DFT results

Compound & Symmetry & System & Functional & Volume per atom [Å3/atom] & lab value \\
\hline
SeSiZr & P4/nmm & - & PET-MAD-S 1.6+D3(BJ) (machine-learned potential) & 18.4 & volume 18.30 Å³/atom (diffraction) \\
CdLi2Se4Si & I-4 & biaxially strained by +1.2% in the (001) plane & PBEsol & 24.2 & - \\
EuSnN2 & P3m1 & - & PBE & 18.4 & - \\
14H-CSi & - & - & PBE & 10.6 & volume 10.35 Å³/atom (diffraction) \\
CaTi2CrO7 & P21/m & - & PBE+U & 12.0 & - \\
PdSiW & Pnma & - & PBE & 14.8 & - \\
BInSb2 & R3m & - & PBE & 26.8 & - \\
zinc-blende InSb & F-43m & - & PBEsol & 34.7 & volume 34.12 Å³/atom (diffraction) \\